Computed values

[DFT-r2SCAN] LiB6N4 in P-3m1: volume = 9.3 Å³ per atom
[DFT-HSE06] CuSb31O48 in P1: volume = 17.9 Å³ per atom
[r2SCAN+rVV10] K5LaBi4Te10 in I41/a: volume = 36.5 Å³ per atom
[DFT-r2SCAN] Nb2Hg2O7 in Fd-3m: volume = 13.1 Å³ per atom
[DFT-r2SCAN] lithium calcium germanate in I-42m: volume = 10.8 Å³ per atom [experiment: volume 10.89 Å³/atom (diffraction)]
[DFT-r2SCAN] Nb4Hf3Sr2Ba2O15 in P4/mmm: volume = 13.7 Å³ per atom
[r2SCANh] Pt31GeS32 in Imm2: volume = 18.6 Å³ per atom
[PBE0] Hf15Ca16TeO48 in P1: volume = 12.8 Å³ per atom
[HSEsol] Zn29GeTe24S6 in C2: volume = 26.2 Å³ per atom
[r2SCAN+rVV10] Zn2Cd5Hg2Te3Se6 in P1: volume = 29.0 Å³ per atom
[r2SCAN+U+rVV10] TcAuCu7Tl23Br48 in P-1: volume = 30.0 Å³ per atom
[r2SCAN+rVV10] La5Os2Si2Sb2O3Br in Amm2: volume = 22.0 Å³ per atom